DFT results

Calculations on Hg$_{3}$Mg$_{5}$S$_{7}$Se (P3m1) with GLLB-SC yield a computed energy gap of 1.69 eV. Calculations on Cr$_{4}$AgCdSe$_{8}$ (F-43m) with DFT (r2SCAN) yield a bulk modulus K of 72 GPa. Calculations on a sheet of Sb4S3Se3 (+2% biaxial strain in its plane) with HSE06@PBE yield a computed energy gap of 1.54 eV. Calculations on RuCo$_{5}$ (P-62m) with DFT (r2SCAN) yield a bulk modulus K of 216 GPa. Calculations on ZrSiS (zirconium silicon sulfide) (P4/nmm) with WC (remark: without LO-TO splitting) yield a highest-frequency Γ mode without LO–TO splitting of 362 cm^-1. As measured, it has a highest zone-centre phonon of 347 cm⁻¹ (tetragonal PbFCl-type, single crystal, 300 K, Raman spectroscopy). Calculations on PbAs (P6$_{3}$/mmc) with rev-vdW-DF2 yield a density of states within about 0.2 eV of the Fermi energy of 0.492 states/eV per atom, a mean Fermi speed of 6.067 10⁵ m/s and an energy difference ΔE with respect to the C2/m phase of 26.69 meV/atom. Calculations on CdI$_{3}$ (C2) (+2.4% isotropic strain within the (100) plane) with rev-vdW-DF2 yield a hole effective mass m$_{h}$* harmonically averaged over directions of 1.616 m0 and a median energy of optical excitations of 4.502 eV. Calculations on orpiment (arsenic(III) sulfide) (ε_[001] = -3.6%, uniaxial) with rev-vdW-DF2 yield a conduction-band effective mass of 0.83 m0. With DFT-PBEsol, we obtain for Zr$_{15}$Ru (Pm-3m) a volume per atom of 21.4 Å3/atom. Calculations on Te$_{3}$As$_{4}$ (R-3m) ((0001) plane strained biaxially by +2.4%, remaining dimensions unchanged) with HSE06+D3(BJ) yield a computed energy gap of 0.00 eV. With DFT-PBEsol, we obtain for HfPd6Ge6 (P6/mmm) a lowest q = 0 optical phonon frequency ν$_{opt}$ (minus sign if imaginary) of -91.17 cm^-1. Calculations on Sc$_{2}$MnNi$_{3}$ (Cmmm) with DFT (r2SCAN) (remark: doubtful: it includes the strain energy of another functional's geometry) yield a ΔE$_{f}$ of -0.37 eV per atom. With GFN1-xTB (tight binding), we obtain for Ga$_{3}$PAs$_{2}$ (C2/m) (C2/m site ordering, fraction of unlike pairs = 50%) a volume per atom of 19.2 Å3/atom. Calculations on Pb$_{6}$S$_{2}$SeTe$_{3}$ (Pmmm) with DFT (r2SCAN) (remark: doubtful) yield a hole effective mass m$_{h}$* harmonically averaged over directions of 0.104 m0. Calculations on ZnSi5 (Cmmm) with vdW-DF3-opt1 (remark: doubtful: it includes the strain energy of another functional's geometry) yield a ΔE$_{f}$ of 0.49 eV per atom. Calculations on Ag$_{2}$ZnSiO$_{4}$ (Pc) (+1.5% isotropic strain within the (010) plane) with DFT (r2SCAN) yield a cell parameter a of 5.556 Å, a length of lattice vector b of 5.332 Å, a unit-cell parameter c of 8.914 Å, a mass per unit volume of 5.919 g/cm^3, a nearest-neighbor distance averaged over all atoms of 1.859 Å and a shortest bond length from Ag to its first coordination sphere of 2.336 Å. Experimentally, Ag2ZnSiO4 (Pc) has a = 5.42 Å (powder X-ray diffraction, on the paper's own axes).